## TiNb2MoN4 (space group No. 164), -0.5% biaxial strain in the (0001) plane
PET-OMat-S (machine-learned potential) results
E_strained − E_unstrained: 0.999 meV atom⁻¹
mean in-plane stress σ∥ (positive = tensile): -3.031 GPa

## o-hafnium(IV) oxide (space group No. 29)
DFT (PBEsol) results
volume per atom: 11 Å³ per atom
measured: HfO2 (P21/c): volume = 11.53 Å³/atom (diffraction)

## Hf3ZrTiN5 (space group No. 44)
r2SCAN meta-GGA results
a-axis length: 3.170 Å
b: 4.486 Å
c-axis length: 15.87 Å
density ρ: 10.96 g/cc
average distance from each atom to its closest neighbor: 2.220 Å
minimum first-shell distance around Zr: 2.243 Å

## nantokite (copper monochloride), started as R3m
CHGNet 0.3.0 (machine-learned potential) results
ΘD (elastic): 142.9 K
measured: Debye temperature = 179 K

## SnF2Br2 (space group Cmmm), -2.4% biaxial strain in the (010) plane
rVV10 results
volume per atom: 27 Å³ per atom

## indium orthoniobate (InNbO4) (space group No. 13), +3.6% shear strain between [001] and [010]
DFT (PBE) results
conduction-band effective mass: 1.13 m_e

## Hf3ZrO8 (space group No. 1), +0.75% biaxial strain in the (001) plane
DFT (PBE) results
volume per atom: 11 Å³ per atom

## iron palladium (FePd) (space group No. 166)
DFT-LDA results
N(E) within ~0.2 eV of EF: 0.865 states/eV per atom
Fermi-surface average of vF: 3.882 10⁵ m/s
electron spin polarization in an energy window around EF: -64.97 %
maximum local spin moment: 2.779 μB
measured: FePd (P4/mmm): ordered moment = 2.9 μB (for Fe, neutron diffraction)

## FePt2Pd (space group No. 123)
DFT (PBEsol) results
volume per atom: 14 Å³ per atom

## rock salt magnesium monosulfide, -2% biaxial strain in the (001) plane
GLLB-SC results
conduction-band effective mass: 0.39 m_e

## MnFe3N (space group No. 123), +6.75% shear strain between [001] and [110]
DFT (PBEsol) results
N(E) within ~0.2 eV of EF: 1.105 states/eV per atom
electron spin polarization in an energy window around EF: -30.44 %
maximum local spin moment: 2.935 μB
E_strained − E_unstrained: 7.860 meV atom⁻¹
shear stress component: 3.485 GPa

## PtNi3Si4 (space group No. 6), -3% uniaxial strain along [010]
CHGNet 0.3.0 (machine-learned potential) results
E_strained − E_unstrained: 1.710 meV atom⁻¹
stress along the uniaxial loading direction (positive for tension): -1.315 GPa

## CaZn5 (space group No. 191)
MACE-MPA-0 (machine-learned potential) results
formation energy: -0.2 eV atom⁻¹
measured: formation enthalpy = -33 kcal/mol (hexagonal, 298 K)

## PbSnAs2 (space group No. 160)
DFT (PBE) results
remark: without LO-TO splitting
highest-frequency Γ mode without LO–TO splitting: 266 cm-1

## Ga5AlN6 (space group No. 8)
GFN1-xTB (tight binding) results
ΘD (elastic): 459.2 K

## Cd3ZnTe2Se2 (space group No. 35), +1% biaxial strain in the (010) plane
DFT-LDA results
remark: doubtful: the gap is so narrow that the bands may be inverted
hole effective mass (harmonic mean over directions): 0.072 m_e

## Ga3PAs2 (space group P3m1)
GFN1-xTB (tight binding) results
c44: 27.28 GPa
ν_VRH: 0.289
Vickers hardness (empirical model): 4.478 GPa
vL (polycrystal): 4.665 km/s
vt (polycrystal): 2.542 km/s
ΘD (elastic): 294.6 K

## Hf3Co3GeSi2 (space group P-62m)
r2SCAN meta-GGA results
remark: doubtful
net spin moment: 0.2 μB per atom

## KLiTaNbO6 (space group R3)
HSE06@PBE results
theoretical electronic band gap: 5.9 eV

## PbGe7 (space group No. 156)
DFT (PBE) results
a-axis length: 4.168 Å
c-axis length: 13.88 Å
density ρ: 5.689 g/cc
average distance from each atom to its closest neighbor: 2.535 Å
minimum first-shell distance around Pb: 2.685 Å
longest Pb–neighbour distance in the first coordination sphere: 2.765 Å

## GaY4N5 (space group No. 160)
PET-OMat-S (machine-learned potential) results
min. optical phonon freq. at Γ (imag. as negative): 42.14 cm-1

## PtNiSi2 (space group No. 31)
DFT (PBEsol) results
volume per atom: 13 Å³ per atom

## lithium gallium diselenide (LiGaSe2) (space group No. 40)
HSE06@PBE results
theoretical electronic band gap: 1.2 eV
measured: LiGaSe2 (Pna21): band gap = 3.66 eV (at 80 K, from the optical absorption edge, on a single crystal)

## Bi2Sr2CaCu2O8 (space group I4/mmm), at 3 GPa
PBE+D3(BJ) results
(V − V0)/V0: -3.124 %

## Rh4PbAs (space group No. 166)
DFT (PBEsol) results
density ρ: 11.21 g/cc
average distance from each atom to its closest neighbor: 2.459 Å
a-axis length: 4.105 Å
c-axis length: 21.11 Å
average distance from the Pb site to its 8 nearest neighbors: 2.661 Å

## zinc silicon nitride (ZnSiN2) (space group No. 156), -0.75% biaxial strain in the (0001) plane
LAK results
E_strained − E_unstrained: 1.779 meV atom⁻¹
mean in-plane stress σ∥ (positive = tensile): -3.006 GPa

## half-Heusler HfCoBi (space group F-43m)
PET-OMat-S (machine-learned potential) results
VRH shear modulus G: 68.57 GPa
Hill-averaged Young's modulus: 172.6 GPa
c11: 240.5 GPa
c12: 58.34 GPa
c44: 56.63 GPa
ν_VRH: 0.258

## K2TiAs2 (space group No. 72)
r2SCAN meta-GGA results
theoretical minimum direct band gap: 0.569 eV

## BaSrIrO4 (space group No. 107)
DFT (PBEsol) results
a-axis length: 3.945 Å
c-axis length: 12.89 Å
density ρ: 7.965 g/cc
average distance from each atom to its closest neighbor: 2.152 Å

## LaB2C2 (space group No. 127), +2% biaxial strain in the (001) plane
PET-OMat-S (machine-learned potential) results
E_strained − E_unstrained: 15.20 meV atom⁻¹
mean in-plane stress σ∥ (positive = tensile): 10.10 GPa

## SnGeSe2, isolated sheet
HSE06 hybrid DFT results
remark: doubtful
valence band maximum below the vacuum level: 4.7 eV

## PbFe2F8 (space group No. 97)
r2SCAN meta-GGA results
theoretical Eg sampled on the k-grid (possibly larger than the full-zone gap, set to 0 when less than 0.1 eV): 1.59 eV